Calculated properties

| crystal | symmetry | case | functional | result | experiment |
|---|---|---|---|---|---|
| ZrHfSiGe | Pmm2 | - | optB86b-vdW | calculated energy band gap 0.00 eV | - |
| K | Im-3m | - | PBE+D3(BJ) | B0 4 GPa | bulk modulus 3.2 GPa (300 K) |
| Hf₃Nb₂Mo₃N₈ | Pm | uniaxial strain ε = -1.5% along [100] | PBEsol | distance from Hf to its farthest first-shell neighbor 2.278 angstrom; average Poisson strain 0.391 % | - |
| L12 TiZn₃ | Pm3̄m | - | r2SCAN | average volume per atom 14.6 Å^3/atom | volume 15.20 Å³/atom (diffraction) |